First-principles data

compound	space group	case	theory	volume per atom [A^3/atom]	measured
Ti3GeO8	P3m1	+2% biaxial strain in the (11-20) plane	optB88-vdW	24.2	-
tetragonal Co2HfSi2	I4/mmm	under 8 GPa pressure	GGA-PBE	12.9	-
monoclinic CdHg3SeTe4Zn	Cm	-	AM05	32.7	-
tetragonal BrNTa4	P4mm	-	vdW-DF-cx	16.6	-
wurtzite magnesium telluride	P6_3mc	+1.2% (0001) biaxial strain	GGA-PBEsol	33.8	unstrained MgTe (P63mc): volume 33.00 Å³/atom (diffraction)
orthorhombic Al2LaLuO6	Imm2	-	GGA-PBEsol	10.4	-
rutile SnO2	P42/mnm	-	DFT-LDA	12.2	volume 11.97 Å³/atom (diffraction)
orthorhombic AgAu2In	Pmm2	-	GGA-PBE	19.0	-
HgBe3S3Se	P3m1	-	PET-OMat-S+D3(BJ) (machine-learned potential)	17.1	-
B2 PdAl	Pm-3m	-	r²SCAN	14.2	-
zinc-blende ZnS	F-43m	-	GGA-PBEsol	19.2	volume 19.09 Å³/atom (diffraction)
WC-type niobium nitride	-	-	BLYP	11.5	volume 10.44 Å³/atom (diffraction)
orthorhombic NbO10Ta3	Pmm2	[001] axis strained uniaxially by +1.5%	PET-OMat-S (machine-learned potential)	12.9	-
rhombohedral C2SiTi	R3m	-	PET-MAD-S 1.6 (machine-learned potential)	11.7	-
fluorite-type cobalt disilicide	-	-1.5% (110) biaxial strain	revPBE	12.8	unstrained CoSi2 (Fm-3m): volume 12.87 Å³/atom (diffraction)
ZrTi2VSi8	Pmm2	-	GGA-PBEsol	14.2	-
tetragonal Ag6AuPd	P4/mmm	-2.4% (001) biaxial strain	MACE-MPA-0 (machine-learned potential)	17.3	-
tetragonal CaO4Sr	I422	-	GGA-PBE	12.9	-
tetragonal HfO8Zr3	P-4m2	+0.75% (001) biaxial strain	PET-OMat-S (machine-learned potential)	11.6	-
orthorhombic Pt3Ru5	Pmm2	[100] axis strained uniaxially by -2%	GGA-PBE	14.3	-
MgZn7Te8	Pm	+1.6% uniaxial strain along [100]	GGA-PBEsol	28.8	-
fcc cobalt	-	+0.5% (110) biaxial strain	MEAM (force field)	11.1	unstrained Co (Fm-3m): volume 11.13 Å³/atom (291 K, diffraction)
trigonal PtSeTe	P3m1	under 2 GPa pressure	PBE+D3(BJ)	21.2	-
rhombohedral Fe2LaO6Pb	R32	-	PET-OMat-S (machine-learned potential)	12.4	-